First-principles data

CoAuTl₂Al₂ (space group R3̄m) by MACE-MPA-0 (machine-learned potential) -> average volume per atom 21.5 Å^3/atom
Mo4S3 (space group R-3m) by PBE+D3(BJ) -> average volume per atom 15.2 Å^3/atom
alpha-LiAlO2 (space group R-3m) by PBE -> average volume per atom 8.3 Å^3/atom; vs experiment: LiAlO2 (P41212): volume 10.43 Å³/atom (345 K, diffraction)
HfPd4Te5Se5 (space group P3m1) by r2SCAN+rVV10 -> average volume per atom 23.5 Å^3/atom
Cd₂SeTe (space group R3̄m) by vdW-DF -> average volume per atom 28.1 Å^3/atom
ScInN₂ (space group P3m1) by r2SCAN -> average volume per atom 15.0 Å^3/atom
GeSi₃ (space group P4̄m2) by vdW-DF-cx -> average volume per atom 21.3 Å^3/atom
Mo3ReS8 (space group Imm2), -2% biaxial strain in the (010) plane by r2SCAN+D3(BJ) -> average volume per atom 17.3 Å^3/atom
CSiO₄ (space group P3̄m1) by PBEsol -> average volume per atom 13.7 Å^3/atom
La₃TiAl₂O₉ (space group Cmmm), ε_biax = +1.6% in the (001) plane by PBEsol -> average volume per atom 11.4 Å^3/atom
Sr2TiNbO6 (space group P4/mmm) by SevenNet-0 (machine-learned potential) -> average volume per atom 13.0 Å^3/atom
IrCu (space group P6̄m2), -1.5% uniaxial strain parallel to [11̄00] by PBEsol -> average volume per atom 13.0 Å^3/atom
Sr₂ZrRuO₆ (space group P4/mmm) by PBEsol (remark: not the ground state; doubtful) -> average volume per atom 13.0 Å^3/atom
TaZrCN (space group P3m1), -2.4% uniaxial strain parallel to [11̄00] by PBEsol -> average volume per atom 11.5 Å^3/atom
ScInGa₂Al₂N₆ (space group Cm), ε_biax = +0.5% in the (100) plane by MACE-MPA-0 (machine-learned potential) -> average volume per atom 12.5 Å^3/atom
Fe₅Co₄Ni (space group P4/mmm) by MACE-MPA-0 (machine-learned potential) -> average volume per atom 11.7 Å^3/atom
NbMo (space group Cmmm), ε_biax = -1.5% in the (100) plane by SCAN -> average volume per atom 16.3 Å^3/atom
Ta₃Ti (space group Cmmm) by r2SCAN -> average volume per atom 17.9 Å^3/atom
Ni₃Sn₂Sb₂ (space group C2/m) by optB88-vdW -> average volume per atom 19.0 Å^3/atom
PtNiSi (space group F-43m), at 2.5 GPa by MACE-MPA-0 (machine-learned potential) -> average volume per atom 14.6 Å^3/atom
Ti₂NiCu (space group P4/mmm) by PBE -> average volume per atom 14.0 Å^3/atom
ZnNiPCl (space group I4̄m2) by MACE-MPA-0 (machine-learned potential) -> average volume per atom 17.1 Å^3/atom
perovskite CsCdF₃ by PBE -> average volume per atom 19.0 Å^3/atom
LuMn₄Al₈ (space group I4/mmm), under 8 GPa pressure by PBE -> average volume per atom 13.6 Å^3/atom
nickeline (NiAs) (space group P63/mmc), at 5 GPa by PBEsol -> average volume per atom 13.5 Å^3/atom; vs experiment: NiAs (P63/mmc) at ambient pressure: volume 14.07 Å³/atom (diffraction)
PdNiAgIn₂ (space group P3m1), ε_biax = -0.75% in the (0001) plane by PBEsol -> average volume per atom 17.6 Å^3/atom
HfTiN (space group Cmmm), -2% uniaxial strain along [010] by PET-OMAD-S (machine-learned potential) -> average volume per atom 13.4 Å^3/atom
Nb₂O₅ (space group Cm) by SevenNet-l3i5 (machine-learned potential) -> average volume per atom 13.5 Å^3/atom; vs experiment: Nb2O5 (C2/c): volume 11.91 Å³/atom (diffraction)
SnSi₃Ge₄ (space group Amm2) by MACE-MPA-0 (machine-learned potential) -> average volume per atom 23.3 Å^3/atom
Cd2HfZrO6 (space group I4/m) by SevenNet-0 (machine-learned potential) -> average volume per atom 13.2 Å^3/atom
GeHf₂O₆ (space group C222) by PBE -> average volume per atom 22.2 Å^3/atom
CdHfSi₂O₇ (space group C2), ε_biax = -2.4% in the (100) plane by PET-OMat-S (machine-learned potential) -> average volume per atom 12.2 Å^3/atom